First-principles data

orthorhombic intermetallic FeCoNi₂ (space group #25), [001], [100] shear strain component = +1.5% / PBEsol / mean NN distance: 2.436 Å / minimum first-shell distance around Co: 2.427 Å / longest Co bond length in the first coordination shell: 2.487 Å
rhombohedral cadmium sulfide (CdS) (space group #160), uniaxial strain ∥ [1-100]: -1.5% / HSE06 / volume: 25.4 Å3/atom; vs experimental value: unstrained CdS (F-43m): volume = 24.81 Å³/atom (diffraction)
tetragonal gold indium sulfide (AuInS₂) (space group #84), +1% (001) biaxial strain, out-of-plane dimension fixed / MGGAC (remark: doubtful) / reciprocal of the direction-averaged inverse hole effective mass: 1.567 m₀
tetragonal tantalum iridium ruthenium germanide (Ta₂Ir₅RuGe₄) (space group #139) / MACE-MPA-0 (machine-learned potential) / bulk elastic modulus: 272 GPa
tetragonal intermetallic Ti₅Au (space group #123) / HSE06 / theoretical electronic band gap: 0.00 eV
monoclinic As2 C2 F12 N2 Te4 (space group #14), at 2 GPa / r2SCAN+D3(BJ) / lowest q = 0 optical phonon frequency ν_opt (minus sign if imaginary): 22.39 1/cm
rhombohedral Ni1 Sb1 Sn1 (space group #166) / PET-OMat-S (machine-learned potential) (remark: without LO-TO splitting) / highest Γ-point phonon frequency: 144 1/cm
monoclinic calcium zirconium bismuth oxide (Ca₂ZrBiO₆) (space group #14) / PBEsol / volume: 13.5 Å3/atom